{"formula": "UV₂", "sg": "Fd3̄m", "case": "+4.5% [001] uniaxial strain, lateral dimensions fixed", "xc": "PBEsol+SOC", "density of states within about 0.2 eV of the Fermi energy [states/eV per atom]": 2.032, "strain-induced change in total energy [meV atom⁻¹]": 22.58, "applied uniaxial stress (σ > 0 for tension) [GPa]": 9.547}
{"formula": "Ga2Al2PSb3", "sg": "C2", "xc": "TM", "calculated direct band gap [eV]": 0.926}
{"formula": "ZrW₂MoSe₃S₅", "sg": "Pm", "case": "+1% uniaxial deformation along [100]", "xc": "HSE06+D3(BJ)", "calculated energy gap [eV]": 0.00}
{"formula": "W₄Ru₂CoCu", "sg": "Amm2", "xc": "PBEsol", "cell volume per atom [Å3/atom]": 13.9}
{"formula": "NpOSe", "sg": "P4/nmm", "xc": "HSE06", "remark": "doubtful: the cells may be in different spin or electronic states, so their differences needn't come from the stated change", "magnetic moment per atom [μB/atom]": 1.00}
{"formula": "CuFeSb", "sg": "P4/nmm", "xc": "PET-OMat-S (machine-learned potential)", "formation energy from the elements [eV per atom]": 0.04}
{"formula": "BiAs₃Se₆", "sg": "P2₁/m", "case": "(001) in-plane biaxial strain of +1.5%, no out-of-plane cell relaxation", "xc": "HSE06", "mean nearest-neighbour distance [Å]": 2.515, "shortest Bi–neighbor distance in the first coordination shell [Å]": 2.750, "longest center-to-vertex distance in the Bi coordination polyhedron [Å]": 3.887}
{"formula": "Rh₈Li₃ZnGe₄", "sg": "I4/mmm", "xc": "HSE06", "calculated energy gap [eV]": 0.00}
{"formula": "Ni₆CuGe", "sg": "P6̄m2", "case": "+2% uniaxial deformation along [11̄00]", "xc": "r2SCAN", "density of states within about 0.2 eV of the Fermi energy [states/eV per atom]": 0.941, "DOS spin polarization near EF [%]": -60.13, "maximum atom-resolved spin moment [μB]": 0.438}
{"formula": "Hf₂CoGe", "sg": "P2₁/m", "xc": "HSE06", "density of states within about 0.2 eV of the Fermi energy [states/eV per atom]": 0.602}
{"formula": "ScPdSn₂", "sg": "P4/nmm", "xc": "LDA (VWN)", "density of states within about 0.2 eV of the Fermi energy [states/eV per atom]": 0.563}
{"formula": "Cs3Na6SbAs2O12", "sg": "I222", "xc": "HSE06", "calculated density [g cm⁻³]": 3.952, "mean nearest-neighbour distance [Å]": 2.066, "lattice parameter along the a axis [Å]": 5.930, "lattice parameter b [Å]": 7.965, "c-axis lattice parameter [Å]": 17.80, "average distance from the Cs site to its first coordination shell [Å]": 3.022}
{"formula": "Ti₂CoCuAl₄", "sg": "R3̄m", "xc": "PBEsol", "cell volume per atom [Å3/atom]": 13.9}
{"formula": "GaAlPBi", "sg": "Pmn2₁", "xc": "GAM", "remark": "doubtful: it includes the strain energy of another functional's geometry", "formation energy from the elements [eV per atom]": 0.26}
{"formula": "Cr₄N", "sg": "Pm3̄m", "xc": "r2SCAN", "Poisson's ratio from the Hill-averaged bulk and shear moduli": 0.355, "vL (polycrystal) [km/s]": 7.820, "vt (polycrystal) [km/s]": 3.705, "θD from elastic constants [K]": 565.1}
{"formula": "V₆RhGa", "sg": "Pm3̄", "case": "-2.25% equibiaxial strain in (110)", "xc": "vdW-DF3-opt1", "density of states within about 0.2 eV of the Fermi energy [states/eV per atom]": 1.112}
{"formula": "Hf₂Co₆C", "sg": "Fm3̄m", "case": "spin-polarized, FM", "xc": "PBEsol", "calculated energy gap [eV]": 0.00}
{"formula": "Sb₃S₂", "sg": "I4/mmm", "xc": "HSE06", "density of states within about 0.2 eV of the Fermi energy [states/eV per atom]": 0.399}
{"formula": "ordered Cs₀.₅K₀.₅CaSb", "sg": "P4mm", "xc": "HSE06", "formation energy from the elements [eV per atom]": -0.91}
{"formula": "BaLa₂SnO₆", "sg": "R3̄", "xc": "G0W0+BSE", "remark": "doubtful", "EB of the lowest-lying direct exciton [eV]": 0.702, "energy of the lowest optically active exciton [eV]": 5.368, "refractive index at λ = 589 nm from the Bethe–Salpeter equation": 2.053}
{"formula": "LaY₅Sb₆", "sg": "C2/m", "case": "+1.5% shear, axes [100] and [010]", "xc": "AM05", "calculated energy gap [eV]": 0.00}
{"formula": "La₂ScInN", "sg": "P4/mmm", "xc": "r2SCAN", "density of states within about 0.2 eV of the Fermi energy [states/eV per atom]": 0.745, "isotropic shear modulus μ (Hill approximation) [GPa]": 44.42, "E_VRH [GPa]": 111.9, "C11 [GPa]": 144.5, "C12 [GPa]": 17.99, "C13 [GPa]": 61.09}
{"formula": "C₉H₇N₅", "sg": "P1̄", "case": "at 4.5 GPa", "xc": "rVV10", "remark": "doubtful: the cell isn't fully relaxed", "cell volume per atom [Å3/atom]": 8.4, "experiment": "C9H7N5 (P-1) at ambient pressure: volume = 10.68 Å³/atom (293 K, diffraction)"}
{"formula": "BaMgTe₂", "sg": "P4/mmm", "xc": "PET-OMAD-S (machine-learned potential)", "C44 [GPa]": 10.95, "Poisson's ratio from the Hill-averaged bulk and shear moduli": 0.290, "vL (polycrystal) [km/s]": 3.632, "vt (polycrystal) [km/s]": 1.975, "θD from elastic constants [K]": 199.9}
{"formula": "MnAuNiAl", "sg": "Pmmm", "xc": "PBEsol", "remark": "not the ground state", "orbital moment m_orb of the most strongly magnetic element [μB]": 0.019, "isotropic shear modulus μ (Hill approximation) [GPa]": 61.84, "E_VRH [GPa]": 164.7, "Poisson's ratio from the Hill-averaged bulk and shear moduli": 0.331, "vL (polycrystal) [km/s]": 4.833, "vt (polycrystal) [km/s]": 2.427}
{"formula": "MgYRh₂Ga₂", "sg": "P3̄m1", "xc": "HSE06", "cell volume per atom [Å3/atom]": 17.6}
{"formula": "C₂₀H₁₀N₂", "sg": "P1̄", "case": "at 6 GPa", "xc": "non-SCC DFTB+LJ (tight binding)", "remark": "doubtful", "hole eff. mass (directional harmonic avg.) [m0]": 4.155}
{"formula": "NdCN₂F", "sg": "Cmcm", "xc": "SevenNet-0 (machine-learned potential)", "bulk modulus B0 [GPa]": 80}
{"formula": "Sr₂UMgO₆", "sg": "Fm3̄m", "xc": "r2SCAN", "bulk modulus B0 [GPa]": 123}
{"formula": "LaBiCu₂O₄", "sg": "P3̄m1", "xc": "PBEsol", "hole eff. mass (directional harmonic avg.) [m0]": 2.215, "isotropic shear modulus μ (Hill approximation) [GPa]": 22.00, "E_VRH [GPa]": 61.82, "C11 [GPa]": 150.4, "C12 [GPa]": 71.45}
{"formula": "Na₂H₄ScO₄Cl", "sg": "P4/nmm", "case": "lattice fixed to that of Na₂H₄AlO₄Cl", "xc": "G0W0+BSE", "EB of the lowest-lying direct exciton [eV]": 1.593, "energy of the lowest optically active exciton [eV]": 6.215, "refractive index at λ = 589 nm from the Bethe–Salpeter equation": 1.664}
{"formula": "CsTaN₂O₈", "sg": "C2/m", "xc": "PBEsol", "remark": "without LO-TO splitting", "highest optical phonon frequency at Γ [cm-1]": 1343}